DFT results

We ran PBEsol on ordered Ba0.5Ca0.5Hf0.5Zr0.5O3 [I-4, no. 82] (-1% biaxial strain in the (100) plane) and found that its V/N is 13.4 Å³/atom.
We ran PBE+U on sodium europium carbide (Na16Eu6C) [Im-3m, no. 229] and found that its V/N is 37.8 Å³/atom.
When Ga5AlP3As3 [Cm, no. 8] (-1% uniaxial strain along [100]) is calculated with PBEsol, the V/N is 21.3 Å³/atom.
When Ga6P5As [C222, no. 21] is calculated with PBEsol, the V/N is 20.5 Å³/atom.
We ran PBEsol on ordered Sr0.5Ca0.5SnO3 [P4/mmm, no. 123] and found that its V/N is 13.2 Å³/atom.
We ran SevenNet-0 (machine-learned potential) on Al7PAs6 [R3m] and found that its V/N is 23.1 Å³/atom.
We ran PBE on LiPt7 [Fm-3m] (-0.8% uniaxial strain along [110]) and found that its V/N is 15.1 Å³/atom. As measured, unstrained LiPt7 (Fm-3m) has a volume of 14.41 Å³/atom (diffraction).
We ran LDA on Pb2AsI [Amm2] (at 2 GPa) and found that its V/N is 28.9 Å³/atom.